Calculated properties

Calculations on Mn4La3CaO12 (Pm, monoclinic) with r2SCAN+U yield a volume of 11.7 Å³/atom.
With r2SCAN, we obtain for MoW2Nb3 (Imma, orthorhombic) a volume of 16.8 Å³/atom.
With r2SCAN, we obtain for Sn4Ni2Y3 (C2/m, monoclinic) a volume of 23.4 Å³/atom.
With r2SCAN, we obtain for InSr5Ge2 (I4/mcm, tetragonal) a volume of 35.3 Å³/atom.
With r2SCAN, we obtain for CuTiP2 (P4/nmm, tetragonal) a volume of 13.6 Å³/atom.
Calculations on HgRb6Br8 (R-3, rhombohedral) with r2SCAN+rVV10 yield a volume of 36.8 Å³/atom.
With r2SCAN+rVV10, we obtain for C18H30CdN4O6S2 (P-1, triclinic) a volume of 8.8 Å³/atom.
Calculations on CoLi2GeO4 (Pc, monoclinic) with r2SCAN+U yield a volume of 10.9 Å³/atom.
With r2SCAN, we obtain for Mn2Sc6Sb (Immm, orthorhombic) a volume of 21.7 Å³/atom.
Experiment gives LiCs2AsO4 (Cmc21) a volume of 18.69 Å³/atom (diffraction). Calculations on LiCs2AsO4 (Cmc2_1, orthorhombic) with r2SCAN yield a volume of 18.8 Å³/atom.
Calculations on TiCs2F5 (Pmmm, orthorhombic) with r2SCAN+U yield a volume of 22.4 Å³/atom.
With r2SCAN, we obtain for Nb4GaSi (P4/mcc) a volume of 16.7 Å³/atom.
Calculations on Rh5VHf6 (Pmmn, orthorhombic) with r2SCAN yield a volume of 17.5 Å³/atom.
With r2SCAN+rVV10, we obtain for KC2N2I (C2/m) a volume of 23.7 Å³/atom.
With r2SCAN, we obtain for Y6Ge2PSe3 (C2/m, monoclinic) a volume of 24.5 Å³/atom.
With r2SCAN+rVV10, we obtain for CsLuCoSe3 (Cmcm) a volume of 28.3 Å³/atom.